- Ta3NbN4O4 (Cm): MACE-MPA-0 (machine-learned potential) (remark: without LO-TO splitting) highest Γ-point phonon frequency 924 1/cm
- GaTe, sheet, +3% biaxial strain in its plane: DFT (PBE) (remark: without LO-TO splitting) highest Γ-point phonon frequency 268 1/cm
- orthorhombic Ca2Si, -3% [010] uniaxial strain, lateral dimensions fixed: DFT (r2SCAN) (remark: without LO-TO splitting) highest Γ-point phonon frequency 281 1/cm
- PtPdCo2Si4 (Pm): MACE-MPA-0 (machine-learned potential) (remark: without LO-TO splitting) highest Γ-point phonon frequency 403 1/cm
- CoNiAs2 (P-3m1), [11-20] axis strained uniaxially by -1.6%: DFT (PBE) (remark: without LO-TO splitting) highest Γ-point phonon frequency 283 1/cm
- hcp Al (P63/mmc): DFT (LDA) (remark: without LO-TO splitting) highest Γ-point phonon frequency 313 1/cm
- HfTiVN3 (P3m1): PET-MAD-S 1.6 (machine-learned potential) (remark: without LO-TO splitting) highest Γ-point phonon frequency 589 1/cm
- 1T-SnSe2 (P-3m1): PBE+D3(BJ) (remark: without LO-TO splitting) highest Γ-point phonon frequency 241 1/cm
- WMoS4 (P-6m2), +2.25% equibiaxial strain in (0001), other strain components zero: GFN1-xTB (tight binding) (remark: doubtful: it relaxed to a cell whose proportions differ from the given one's by over 8%; without LO-TO splitting) highest Γ-point phonon frequency 429 1/cm
- TiSi2O6 (C2): DFT (PBE) (remark: without LO-TO splitting) highest Γ-point phonon frequency 1086 1/cm
- NaFeN (P63mc): PET-OMat-S+D3(BJ) (machine-learned potential) (remark: without LO-TO splitting) highest Γ-point phonon frequency 632 1/cm
- TiO2 (P42/nmc), at 2 GPa: rigid-ion Morse (force field) (remark: doubtful: it relaxed to a cell whose proportions differ from the given one's by over 8%; without LO-TO splitting) highest Γ-point phonon frequency 770 1/cm [expt.: TiO2 (P42/mnm) at ambient pressure: highest zone-centre phonon = 828 cm⁻¹ (300 K, polarised Raman)]